revPBE gives a (100) slab of ZrWTe8 [P422] (13.0 Å film) a WF of 4.49 eV. PET-OMat-S (machine-learned potential) predicts that YPb3 [Pm-3m] has a V/N of 29.4 Å^3/atom. Experiment gives YPb3 (Pm-3m) a volume of 27.89 Å³/atom (diffraction). TPSS predicts that a neutral germanium vacancy defect in Ti2Pt2GeSi [R3m] (24-atom cell, from the pure elements) (remark: doubtful: it includes the strain energy of another functional's geometry) has a formation energy E_f of 3.85 eV. HSE06 gives ZnVF5 [C2/c] a largest local magnetic moment (spin contribution) of 1.519 μB. r2SCAN predicts that ZrMoSe4 [P-6m2] (remark: doubtful) has a density of electronic states g(E) within roughly 0.4 eV on either side of the Fermi level of 0.184 states/eV per atom. PBE gives a (110) slab of beta-CoGa (8.1 Å film) an E_surf of 1.44 J/m2. PBE gives a (110) slab of zinc-blende CdO (10.9 Å film) an E_surf of 0.69 J/m2. In experiments on CdO (Fm-3m), the mean surface energy is 0.5 J/m² (rough surface enthalpy from heat of dissolution of powder, heat of solution calorimetry). LDA predicts that a 2D form of SnGeSe2 [P21/m] (1 layer) has an ionization energy of 5.17 eV. PBEsol gives TaMoN2 [P-3m1] a V/N of 10.2 Å^3/atom. PBE gives Zr2TiSnO8 [I-4m2] a V/N of 13.1 Å^3/atom. PBEsol predicts that TiNbSi4 [Amm2] has a cell parameter a of 3.580 Å, a cell parameter along the b axis of 3.528 Å, a c lattice constant of 13.59 Å, a mass density of 4.895 g/cc, an average nearest-neighbour interatomic distance of 2.505 Å and a shortest interatomic distance of 2.412 Å. PBE gives a neutral gallium vacancy defect (next to 4 P) in Ga5P2As3 [I-4m2] (30-atom cell, from the pure elements) a formation energy E_f of 4.12 eV. vdW-DF-cx gives a substitutional selenium impurity at the phosphorus site (next to 3 Mn and 6 Ni) in MnNiP [P-62m] (11.1% Se) a density of electronic states g(E) within roughly 0.4 eV on either side of the Fermi level of 0.677 states/eV per atom, a spin polarization P close to the Fermi level of -43.48 %, a net spin magnetisation per cell of 19.79 μB and a largest local magnetic moment (spin contribution) of 2.332 μB. PBE predicts that a neutral Ge vacancy in Si2CGe [P-4m2] (32-atom cell) has an average outward displacement of the defect's nearest neighbors of -0.254 Å and a maximum host-atom displacement of 0.457 Å. PBE gives the (100) surface of Ge2Si3 [C2/m] (11.4 Å film, hydrogen-capped) an ionization energy of 4.68 eV. GFN1-xTB (tight binding) gives W2SeS3 [Cm] a frequency of the highest optical mode at Γ in the computed cell of 432.8 1/cm and an alloy formation enthalpy from the R3m parent compounds WS2 and WSe2 of -15.69 meV/atom.